According to r2SCAN, triclinic GaBa₂AsO [P1̄, No. 2] has a theoretical max. energy gap near EF of 0.226 eV and a theoretical energy of the lowest unoccupied state relative to the highest occupied state of 0.226 eV.
According to r2SCAN, a Ga-on-Si substitution in rhombohedral Zn₃Si₃WO₁₂ [R3, No. 146] (1 of 6 replaced) (remark: doubtful) has a theoretical max. energy gap near EF of 2.688 eV.
Experiment gives SrTiO3 (perovskite, I4/mcm) a band gap of 3.25 eV (single crystal, 8 K, time-gated photoluminescence). According to HSE06, a Bi-on-Sr substitution in antiferrodistortive STO (dopant: Bi, 12.5%) has a theoretical max. energy gap near EF of 3.506 eV and a theoretical energy of the lowest unoccupied state relative to the highest occupied state of 0.000 eV.
As measured, undoped MoO3 (orthorhombic alpha-MoO3, Pnma) has a band gap of 3.2 eV. At the r²SCAN+rVV10 level, Na substituting for Mo (6-fold site) in beta′-MoO3 [P21/c] (1 in 8) shows a theoretical max. energy gap near EF of 1.139 eV and a theoretical energy of the lowest unoccupied state relative to the highest occupied state of 1.139 eV.
When AgInO2 (R-3m) is measured, the band gap is 2.0 eV. According to HSE06, 3R-silver indium oxide has a theoretical max. energy gap near EF of 1.628 eV and a theoretical energy of the lowest unoccupied state relative to the highest occupied state of 1.628 eV.
According to N12-SX, an In-on-Sn substitution in tetragonal Sn₂Ba₃O₇ [I4/mmm, No. 139] (1 of 4 replaced) has a theoretical max. energy gap near EF of 3.174 eV, a theoretical energy of the lowest unoccupied state relative to the highest occupied state of 0.152 eV, a total magnetization of the cell of 0.999 μ_B and a maximum spin magnetic moment on a single atom of 0.453 μ_B.
As measured, undoped CuSiO3 (dehydrated dioptase, R-3) has a band gap of 3.52 eV (powder, 300 K, UV-VIS reflectance). At the HSE06+D3(BJ) level, a Sc-on-Cu substitution in orthorhombic CuSiO₃ (copper metasilicate) [Pmma, No. 51] (dopant: Sc, 25%) (remark: not the ground state; doubtful: a hybrid seldom loses a moment, so this one has probably kept a false state from its start) shows a theoretical max. energy gap near EF of 0.979 eV, a theoretical energy of the lowest unoccupied state relative to the highest occupied state of 0.032 eV, a total magnetization of the cell of 0.003 μ_B and a maximum spin magnetic moment on a single atom of 0.727 μ_B.
According to r²SCAN50, a P-on-S substitution (site 3 of 4) in trigonal Zn₈S₄Se₃Te [P3m1, No. 156] (1 of 12 replaced) (remark: doubtful: the run may have ended in a false, metastable or unconverged electronic or spin state) has a theoretical max. energy gap near EF of 2.594 eV, a theoretical energy of the lowest unoccupied state relative to the highest occupied state of 0.000 eV, a total magnetization of the cell of 0.000 μ_B and a maximum spin magnetic moment on a single atom of 0.166 μ_B.